Computed values

orthorhombic FeGdO3
functional: HSE06+D3
calculated min. direct gap: 3.63 eV
experiment: band gap = 2.21 eV (powder, UV-vis absorption)

Na2Ti6O13 (space group C2/m), on the r2SCAN structure
functional: LC-ωPBE
calculated min. direct gap: 10.10 eV
experiment: band gap = 3.5 eV (powder)

tantalum nickel sulfide (Ta2NiS5) (space group Cmcm, No. 63)
functional: LAK
calculated min. direct gap: 0.24 eV
experiment: band gap = 0.3 eV (single crystal, 15 K, electronic Raman scattering)

α-quartz-type GaAsO4 (space group P3_121, No. 152)
functional: r2SCAN+rVV10
calculated min. direct gap: 4.17 eV

M'-TaYO4
functional: HSE06+D3
calculated min. direct gap: 6.19 eV
experiment: TaYO4 (C2/c): band gap = 5.0 eV (transmittance)

barium gallium selenide (Ba2GaSe4) (space group P2_1/c, No. 14)
functional: PBEsol
calculated min. direct gap: 0.99 eV
experiment: band gap = 1.63 eV (UV/vis/NIR diffuse reflectance)

magnesiochromite (Cr2MgO4)
functional: r2SCAN+U
calculated min. direct gap: 3.25 eV
experiment: Cr2MgO4 (Fd-3m): band gap = 3.1 eV (nanostructure)

cristobalite-type BPO4 (space group I-4, No. 82)
functional: B3LYP
calculated min. direct gap: 9.68 eV

olivine-type Cd2GeO4 (space group Pnma), on the r2SCAN structure
functional: G₀W₀@HSE06
calculated min. direct gap: 3.78 eV

AgTe (space group Pnma)
functional: HSEsol
calculated min. direct gap: 0.81 eV
experiment: band gap = 0.73 eV (orthorhombic)

rock-salt NaBr, geometry optimized at the r²SCAN+rVV10 level
functional: evGW0
calculated min. direct gap: 7.63 eV
experiment: band gap = 7.1 eV

zabuyelite (Li2CO3)
functional: r2SCAN
calculated min. direct gap: 5.97 eV
experiment: optical gap = 7.5 eV (roughly, between 7.1 and 7.6 eV by the onset's assumed shape, at 295 K, by reflection electron energy loss spectroscopy)